In2Ga2AlAs5 (I-4m2) by r2SCAN+D4 => computed widest DOS gap near the Fermi level E_F 0.825 eV, computed HOMO-LUMO energy gap ΔE_HL 0.825 eV
tetragonal ZrO2, Ag_{Zr}, 12.5% Ag doping by GW (G0W0@HSE06) => computed widest DOS gap near the Fermi level E_F 3.080 eV, computed HOMO-LUMO energy gap ΔE_HL 1.775 eV; vs lab value: undoped ZrO2 (tetragonal, P42/nmc): band gap = 5.8 eV
K2AlH5 (P4/mmm), Pb_{Al}, 1 in every 4 substituted by MGGAC (remark: doubtful) => computed widest DOS gap near the Fermi level E_F 0.902 eV
Zn2SeTe (Cm), V_{Se}^0 (site 1 of 3), calculated in a cell of 36 atoms by HSE => computed widest DOS gap near the Fermi level E_F 1.826 eV, computed HOMO-LUMO energy gap ΔE_HL 1.826 eV; vs lab value: undoped ZnSe0.5Te0.5 (alloy, F-43m): band gap = 2.3 eV
Ca4MgSe5 (R-3m), O_{i}^0, calculated in a cell of 30 atoms by HSE => computed widest DOS gap near the Fermi level E_F 3.066 eV, computed HOMO-LUMO energy gap ΔE_HL 3.066 eV
HgZn7S6Se2 (P3m1), V_{Se}^0 (site 2 of 2), calculated in a cell of 48 atoms by GGA-PBEsol => computed widest DOS gap near the Fermi level E_F 0.930 eV, computed HOMO-LUMO energy gap ΔE_HL 0.930 eV
Cu2SiS3 (Fdd2), Te_{S} (site 3 of 3), 1 in every 12 substituted by HSE => computed widest DOS gap near the Fermi level E_F 2.179 eV, computed HOMO-LUMO energy gap ΔE_HL 2.179 eV; vs lab value: undoped Cu2SiS3 (Cc): band gap = 2.56 eV (powder)
CaGa4O7 (C2/c) by r2SCAN+D3(BJ)-ATM => computed widest DOS gap near the Fermi level E_F 3.307 eV, computed HOMO-LUMO energy gap ΔE_HL 3.307 eV